Crystal & Symmetry & Case & Theory & Remark & Result & experiment \\
\hline
ZrVSe$_4$ & #10 & - & r2SCAN+rVV10 & - & density ρ 5.519 g/cm3; mean nearest-neighbor separation 2.570 Å; cell parameter a 6.084 Å; b 3.614 Å; unit-cell edge length c 6.270 Å; lattice angle β of the conventional cell 90.19 degrees & - \\
palladium(II) selenide (PdSe) & #166 & lattice fixed to that of PtSe & optPBE-vdW & - & density of states N(E) averaged over approximately E$_F$ ± 0.2 eV 0.603 states/eV per atom; mean Fermi velocity ⟨v$_F$⟩ 5.852 10⁵ m/s & - \\
V$_4$CrMo & #65 & - & r²SCAN & - & density of states N(E) averaged over approximately E$_F$ ± 0.2 eV 1.123 states/eV per atom; G$_{Hill}$ 55.46 GPa; aggregate Young's modulus Y (VRH) 153.3 GPa; Poisson's ratio (Voigt–Reuss–Hill average) 0.382; longitudinal wave velocity of the polycrystalline aggregate 6.298 km/s; aggregate shear-wave velocity V$_S$ 2.751 km/s & - \\
Cr2NiIr5 & I4/mmm & - & GGA-PBEsol & - & aggregate shear-wave velocity V$_S$ 3.394 km/s; Debye temperature (elastic) 475.3 K & - \\
TaWN$_2$ & #44 & - & r²SCAN & - & density of states N(E) averaged over approximately E$_F$ ± 0.2 eV 0.343 states/eV per atom; G$_{Hill}$ 220.9 GPa; aggregate Young's modulus Y (VRH) 555.0 GPa; Poisson's ratio (Voigt–Reuss–Hill average) 0.256; longitudinal wave velocity of the polycrystalline aggregate 6.576 km/s; aggregate shear-wave velocity V$_S$ 3.765 km/s & - \\
Mg2Y3Al & P-3m1 & - & vdW-DF-cx & - & cell volume per atom 25 Å3/atom & - \\
Nb$_2$NiAl$_3$ & #194 & +2.4% biaxial strain parallel to (10$\bar{1}$0), zero out-of-plane strain & MACE-MPA-0 (machine-learned potential) & - & elastic strain energy 18.98 meV atom⁻¹; mean in-plane stress σ$_∥$ (positive = tensile) 7.831 GPa & - \\
MgNbRuAl & #216 & - & vdW-DF & - & bulk modulus B 143 GPa & - \\
Ag$_2$Cu$_7$ & #71 & - & r²SCAN & - & cell volume per atom 13 Å3/atom & - \\
In5Ga2SbN8 & P3m1 & - & LDA & doubtful: it includes the strain energy of another functional's geometry & formation energy from the elements -0.3 eV atom⁻¹ & - \\
YGeTaO$_6$ & #102 & - & r²SCAN & - & cell volume per atom 12 Å3/atom & - \\
Ge$_2$ZnO$_2$Cl$_2$ & #12 & - & r2SCAN+rVV10 & - & density ρ 4.300 g/cm3; mean nearest-neighbor separation 2.121 Å; cell parameter a 11.73 Å; b 3.387 Å; unit-cell edge length c 7.526 Å; lattice angle β of the conventional cell 125.9 degrees & - \\
Ta3Nb2CrC6 & P3m1 & -4.5% uniaxial strain along [1-100] & GGA-PBEsol & - & mean transverse normal strain 1.235 % & - \\
Ti$_2$MoRh & #225 & - & vdW-DF3-opt1 & - & cell volume per atom 15 Å3/atom & - \\
TaMoNiAl & #216 & under uniaxial strain of +1.5% in the [001] direction & LDA & - & computed energy band gap 0.0 eV & - \\
Ti$_3$Nb$_3$C$_4$ & #156 & lattice fixed to that of Ti$_3$Cr$_3$C$_4$ & HSE & - & computed energy band gap 0.0 eV & - \\
In$_5$Ga$_2$PSb$_6$ & #160 & - & revPBE0 & - & computed E$_g$^dir 0.527 eV & - \\
Pb$_2$SnZnTe$_4$ & #123 & - & r²SCAN & - & cell volume per atom 32 Å3/atom & - \\
carbon dioxide (CO$_2$) & #136 & under 1 GPa pressure & LDA & - & cell volume per atom 12 Å3/atom & CO2 (Pa-3) at ambient pressure: volume = 14.82 Å³/atom (150 K, diffraction) \\
RhBiTe & #198 & under 3 GPa pressure & HSE & - & computed energy band gap 0.4 eV & - \\
LiAgAl2Sn2Se8 & Imm2 & +0.5% uniaxial strain along [001] & r²SCAN & - & cell volume per atom 24 Å3/atom & - \\
Ti$_4$MoSe$_8$ & #12 & - & GGA-PBEsol & - & average of the 6 shortest interatomic distances from the Mo site 2.533 Å & - \\
LaHfNO$_2$ & #51 & - & MACE-MPA-0 (machine-learned potential) & - & cell volume per atom 14 Å3/atom & - \\
ZrSiC$_2$ & #186 & - & PET-OMAD-S (machine-learned potential) & - & formation energy from the elements 0.0 eV atom⁻¹ & - \\
C$_2$H$_6$Zn & #14 & under 6 GPa pressure & rVV10 & - & m$_h$* (harmonic average over directions) 1.488 mₑ & - \\
SrPtI$_6$ & #166 & - & PET-OMat-S+D3(BJ) (machine-learned potential) & - & cell volume per atom 42 Å3/atom & - \\
PuRh$_3$ & #221 & +2.4% isotropic strain within the (111) plane & PET-OMat-S (machine-learned potential) & - & elastic strain energy 16.18 meV atom⁻¹; mean in-plane stress σ$_∥$ (positive = tensile) 6.306 GPa & - \\
TaPt$_2$Ni & #119 & - & rev-vdW-DF2 & - & cell volume per atom 15 Å3/atom & - \\
ZnSnSb2 & I-42d & +2.4% uniaxial strain along [110], other dimensions held & r²SCAN & - & elastic strain energy 4.774 meV atom⁻¹; uniaxial stress σ (positive in tension) 1.964 GPa & - \\
MgZnPt$_6$ & #225 & - & r²SCAN & - & cell parameter a 7.823 Å; density ρ 17.48 g/cm3; mean nearest-neighbor separation 2.766 Å; distance from magnesium to the closest atom in its first coordination shell 2.766 Å; largest Mg–ligand distance in the first coordination shell 2.766 Å & - \\
ZrGeO4 & Cm & - & MACE-MPA-0 (machine-learned potential) & - & cell volume per atom 13 Å3/atom & ZrGeO4 (I41/a): volume = 10.41 Å³/atom (diffraction) \\
MoZrVTe6 & Cm & - & rVV10 & - & density of states N(E) averaged over approximately E$_F$ ± 0.2 eV 0.543 states/eV per atom & - \\